PET-MAD-S 1.6 (machine-learned potential) predicts that Ba2 S1 Te1 (R-3m) has an atomic volume of 37.9 Å³ per atom. vdW-DF3-opt1 predicts that NaAgCdPbO4 (I-4) has an atomic volume of 16.7 Å³ per atom. r2SCAN predicts that CrVO4-type InPO4 has an atomic volume of 12.2 Å³ per atom. Experimentally, InPO4 (Cmcm) has a volume of 11.75 Å³/atom (diffraction). PBEsol gives Cd7Se2Te5 (C2/m) an atomic volume of 25.7 Å³ per atom. SCAN gives Al1 As1 (pressurized to 1.5 GPa) an atomic volume of 22.4 Å³ per atom. In experiments on Al1 As1 (F-43m) at ambient pressure, the volume is 22.67 Å³/atom (diffraction). AM05 predicts that Mo1 N4 Ta3 (P-6m2) has an atomic volume of 10.4 Å³ per atom. LDA predicts that Co1 P2 Rh1 Sr1 (I-4m2) has an atomic volume of 16.5 Å³ per atom. PBEsol gives Cu1 Ru1 Zn1 Zr1 (Pmmm) an atomic volume of 14.7 Å³ per atom. r2SCAN gives As1 La2 O2 Sb1 Zn2 (P4mm) (+2.4% isotropic strain within the (001) plane) an atomic volume of 20.7 Å³ per atom. LDA gives Rb4MgP2 (R-3m) an atomic volume of 37.6 Å³ per atom. LDA gives C2 Ge1 Si5 (Amm2) (pressurized to 3 GPa) an atomic volume of 14.5 Å³ per atom. HSE06 gives Pb2 Y1 (P2_1/m) an atomic volume of 28.4 Å³ per atom. In the lab, Pb2 Y1 (Cmcm) shows a volume of 27.77 Å³/atom (diffraction). PBEsol gives Pt2 Sb1 Ti2 Tl1 (I-42d) an atomic volume of 19.7 Å³ per atom. PET-OMAD-S (machine-learned potential) gives Pb2 Se1 Te1 (Pmmn) an atomic volume of 30.9 Å³ per atom. r2SCAN gives Co6 Sn3 Ti1 Zr2 (Immm) an atomic volume of 14.9 Å³ per atom. BEEF-vdW predicts that Ge1 S2 (I-42d) has an atomic volume of 25.4 Å³ per atom. Experimentally, Ge1 S2 (I-42d) has a volume of 22.88 Å³/atom (diffraction). PBEsol gives Hg2 Li1 Se2 Te2 Tl1 (C2) an atomic volume of 30.6 Å³ per atom. rVV10 gives Fe3 O1 Pd1 (Pm-3m) an atomic volume of 12.0 Å³ per atom. PBEsol gives ZnPbO3 (R32) an atomic volume of 12.3 Å³ per atom. MS1 gives Sn3Pb3Si2 (P3m1) an atomic volume of 33.1 Å³ per atom. N12 predicts that Se2 Sn1 Te2 Zn2 (P2) (pressurized to 2 GPa) has an atomic volume of 27.1 Å³ per atom. r2SCAN gives Rh9 Ta2 Zr1 (P-3m1) (ε_[11-20] = -2%, uniaxial) an atomic volume of 14.5 Å³ per atom. HISS gives Ba4 O10 Zr3 (I4/mmm) an atomic volume of 15.5 Å³ per atom. HSE06 predicts that Al6PAs4Sb (P3m1) has an atomic volume of 23.5 Å³ per atom. SevenNet-l3i5 (machine-learned potential) gives Mo1 Si2 Ti3 (Cmmm) an atomic volume of 15.1 Å³ per atom. r2SCAN predicts that Mo5Sn (P2/m) has an atomic volume of 16.3 Å³ per atom. LDA gives Hf1 S3 (P2_1/m) an atomic volume of 19.2 Å³ per atom. mBEEF predicts that Mg3Te2Cl2 (I213) has an atomic volume of 25.3 Å³ per atom. HSE06 predicts that WRu3Al2 (P4/mmm) has an atomic volume of 13.7 Å³ per atom. r2SCAN gives Nb3 Pt1 Ta1 (Cm) an atomic volume of 17.3 Å³ per atom. PET-OMat-S (machine-learned potential) gives Ga3VO7 (R3m) an atomic volume of 12.5 Å³ per atom. PBEsol predicts that Al3TaO7 (C2221) has an atomic volume of 10.0 Å³ per atom.